{"formula": "M-YTaO4", "sg": "C2/c", "xc": "LAK", "remark": "doubtful: it includes the strain energy of another functional's geometry", "formation enthalpy [eV per atom]": -3.66, "lab value": "formation enthalpy = -2067 kJ/mol, or -3.571 eV/atom (powder, 298 K, oxide melt solution calorimetry)"}
{"formula": "YMn2Co2", "sg": "I4/mmm", "case": "-0.5% equibiaxial strain in (110)", "xc": "PBEsol+DMFT", "max. long-lived d moment (PM state) [Bohr magnetons]": 3.225, "largest instantaneous d-electron local moment [Bohr magnetons]": 3.463}
{"formula": "Rb2Hg3Ti2S8", "sg": "P-1", "xc": "DSH", "calculated band gap [eV]": 3.64}
{"formula": "PtZr3S6Se2", "sg": "R-3m", "xc": "vdW-DF2", "remark": "without LO-TO splitting", "maximum zone-center phonon frequency (no LO-TO splitting) [1/cm]": 288}
{"formula": "Mo3Ag", "sg": "Pm-3n", "xc": "r2SCAN meta-GGA", "D(E) averaged from about 0.2 eV below to about 0.2 eV above EF [states/eV per atom]": 0.752}
{"formula": "La2FeO4", "sg": "I4/mmm", "xc": "DFT-LDA", "D(E) averaged from about 0.2 eV below to about 0.2 eV above EF [states/eV per atom]": 0.322, "spin polarization near the Fermi level [%]": -47.21, "largest local spin magnetic moment μ_spin [Bohr magnetons]": 2.267}
{"formula": "Sc3HfCd4", "sg": "P4/mmm", "xc": "BLYP", "D(E) averaged from about 0.2 eV below to about 0.2 eV above EF [states/eV per atom]": 1.163}
{"formula": "C32H22O2", "sg": "P21/c", "xc": "SCC-DFTB+LJ (tight binding)", "remark": "doubtful", "mh* (harmonic average over directions) [m₀]": 7.220}